Computed values

Compound & Space group & System & Theory & Remark & Result & experiment \\
\hline
W-Au compound WAu$_7$ & Fm$\bar{3}$m, No. 225 & - & GGA-PBEsol & - & N(E) within ~0.2 eV of E$_F$ 1.167 states/eV per atom; Hill-averaged shear modulus G$_H$ 21.47 GPa; VRH Young's modulus 62.11 GPa; elastic stiffness c11 206.1 GPa; elastic stiffness c12 186.2 GPa; elastic stiffness c44 35.71 GPa & - \\
In3GaSe3S & Cm & +1% biaxial strain in the (100) plane & r²SCAN & - & theoretical band gap 0.88 eV & - \\
In4GaP3As2 & Imm2 & +2% biaxial strain in the (001) plane & HSE & - & lattice constant a 4.247 Å; b-axis lattice constant 21.33 Å; c-axis lattice parameter 5.751 Å; ρ 4.921 g/cm3; mean nearest-neighbor separation 2.520 Å; shortest Ga–neighbor distance in the first coordination shell 2.396 Å & - \\
Ru-Co-Al compound Ru$_2$CoAl & P4/mmm, No. 123 & - & PET-OMat-S (machine-learned potential) & - & Hill-averaged shear modulus G$_H$ 92.82 GPa; VRH Young's modulus 243.8 GPa; elastic stiffness c11 365.4 GPa; elastic stiffness c12 101.7 GPa; elastic stiffness c13 180.6 GPa; elastic stiffness c33 299.4 GPa & - \\
ZnCdSr$_2$O$_2$Se$_2$ & P3m1, No. 156 & - & LAK & - & formation energy per atom -1.97 eV per atom & - \\
BaLa2Ir & R-3m & - & vdW-DF-cx & - & volume 36.7 A^3/atom & - \\
C$_6$H$_4$ClN$_3$ & P$\bar{1}$, No. 2 & 0.5 GPa & r2SCAN+rVV10 & doubtful & reciprocal of the direction-averaged inverse hole effective mass 4.060 mₑ & - \\
alpha-Cu$_2$BaSe$_2$ & - & (001) in-plane biaxial strain of +2.4% & r²SCAN & - & lattice constant a 9.818 Å; b-axis lattice constant 4.297 Å; c-axis lattice parameter 10.60 Å; ρ 6.272 g/cm3; mean nearest-neighbor separation 2.620 Å; shortest Cu–neighbor distance in the first coordination shell 2.474 Å & Cu2BaSe2 (Pnma): a = 9.575, b = 4.202, c = 10.755 Å (295 K, powder XRD, on the paper's own axes) \\
manganese copper germanide Mn$_5$CuGe$_2$ & Amm2, No. 38 & - & GGA-PBEsol & - & theoretical band gap 0.00 eV & - \\
Ge$_7$C & P$\bar{4}$3m, No. 215 & - & LDA & - & volume 18.9 A^3/atom & - \\
C$_7$Br$_5$N & Pc, No. 7 & - & rVV10 & - & bulk elastic modulus 13 GPa & - \\
Ru-Ir compound RuIr$_7$ & Fm$\bar{3}$m, No. 225 & - & HSE & - & theoretical band gap 0.00 eV & - \\
manganese aluminum boride MnAlB & C2/m, No. 12 & - & GGA-PBEsol & - & N(E) within ~0.2 eV of E$_F$ 0.228 states/eV per atom; Hill-averaged shear modulus G$_H$ 134.2 GPa; VRH Young's modulus 328.0 GPa; Poisson's ratio (Voigt–Reuss–Hill average) 0.222; longitudinal sound speed in the polycrystalline material 8.648 km/s; S-wave velocity of the polycrystalline material 5.170 km/s & - \\
Al$_7$P$_2$AsSb$_4$ & R3m, No. 160 & in the unit cell of Ga$_7$P$_2$AsSb$_4$ & GGA-PBEsol & - & reciprocal of the direction-averaged inverse hole effective mass 0.243 mₑ & - \\
Cd$_4$Rb$_3$CsO$_2$S$_4$ & P1, No. 1 & - & GGA-PBEsol & - & volume 25.3 A^3/atom & - \\
Mo-Ir-Co compound Mo$_2$IrCo$_5$ & Amm2, No. 38 & under +2.25% shear between [010] and [100] & r²SCAN & - & net magnetization 0.47 μB per atom & - \\
Ba-Sr-Ag compound BaSr$_2$Ag$_4$ & Immm, No. 71 & - & HISS & - & N(E) within ~0.2 eV of E$_F$ 0.434 states/eV per atom & - \\
WCr2PtP & P4/mmm & - & r²SCAN & - & bulk elastic modulus 125 GPa & - \\
Co-Ru compound Co$_4$Ru$_5$ & I4/mmm, No. 139 & under uniaxial strain of +2% in the [110] direction & GGA-PBEsol & - & N(E) within ~0.2 eV of E$_F$ 1.248 states/eV per atom; E$_{strain}$ 5.219 meV atom⁻¹; applied uniaxial stress (σ > 0 for tension) 7.087 GPa & - \\
WSe3O12 & C2 & +2% uniaxial strain along [001] & r²SCAN & - & E$_{strain}$ 2.633 meV atom⁻¹; applied uniaxial stress (σ > 0 for tension) 4.658 GPa & - \\
yttrium manganese iron silicide Y$_2$Mn$_3$FeSi$_4$ & P$\bar{4}$m2, No. 115 & - & GGA-PBEsol & - & volume 15.0 A^3/atom & - \\
SnTi$_4$SiC$_2$ & P$\bar{6}$m2, No. 187 & - & GGA-PBEsol & - & volume 13.6 A^3/atom & - \\
cobalt aluminum silicide Co$_4$Al$_3$Si & P4/mmm, No. 123 & 10 GPa & SevenNet-0 (machine-learned potential) & - & volume 10.9 A^3/atom & - \\
Al$_4$CdAs$_2$P$_2$S & Pm, No. 6 & (001) in-plane biaxial strain of -1.5% & HSEsol & - & theoretical smallest direct gap 2.133 eV & - \\